Simulation summary

Compound; Space group; Case; observed; Theory; Remark; Result
trigonal Pb2TlIr2; P-3m1; uniaxial [0001] strain of +2.4%, laterally clamped; -; r2SCAN; -; N(EF) 0.315 states/eV per atom
tetragonal PbBr2; P4_2/mnm; -; -; LAK; -; electron band mass 0.54 m0
trigonal AuIn2Cl3; P-3m1; -; -; PBEsol; -; calculated energy gap 0.97 eV
AgLiS; Cmcm; -1% biaxial strain in the (010) plane; -; mBJ; -; calculated energy gap 2.08 eV
trigonal Al2GaPAs2; P3m1; pressurized to 6 GPa; -; GW (G₀W₀@PBE); -; calculated direct band gap 2.735 eV
3R-MoS2; R3m; +0.8% uniaxial strain along [11-20]; -; LDA; -; calculated energy gap 0.67 eV
tausonite (TiSrO3); -; -; Poisson's ratio 0.24, longitudinal speed of sound 8.03 km/s (perovskite, isotropic aggregate), transverse speed of sound 4.77 km/s (perovskite, isotropic aggregate), Debye temperature 433 K (oxygen-deficient, n-type); r2SCAN; -; "Hill-averaged Poisson ratio 0.234; longitudinal wave velocity of the polycrystalline aggregate 8.303 km/s; S-wave velocity of the polycrystalline material 4.891 km/s; Debye temperature (elastic) 706.4 K"
beta-Si3N4; P6_3/m; starting from the P63 structure; highest zone-centre phonon 1047 cm⁻¹ (Raman); PBEsol; without LO-TO splitting; highest-frequency Γ mode without LO–TO splitting 1040 cm⁻¹
tetragonal ordered Al0.5Ga0.5P; P-4m2; -; -; SevenNet-l3i5 (machine-learned potential); -; "elastic modulus C44 54.24 GPa; Hill-averaged Poisson ratio 0.283; Vickers hardness HV from an empirical formula 6.138 GPa; longitudinal wave velocity of the polycrystalline aggregate 6.505 km/s; S-wave velocity of the polycrystalline material 3.581 km/s; Debye temperature (elastic) 432.2 K"
Sr2HfSnS6; P-3m1; at 4.5 GPa; -; PBEsol; -; average volume per atom 21.7 Å³ per atom
hexagonal Ga2Ag3Au3; P-6m2; fixed Au3Ag3Sn2 cell; -; PBEsol; -; average DOS within approximately ±0.2 eV of the Fermi level 0.406 states/eV per atom
Sr2AgO4; I4/mmm; +1.5% uniaxial strain along [100], other dimensions held; -; PBE; -; "strain energy per atom 1.790 meV/atom; tension-positive uniaxial stress 2.757 GPa"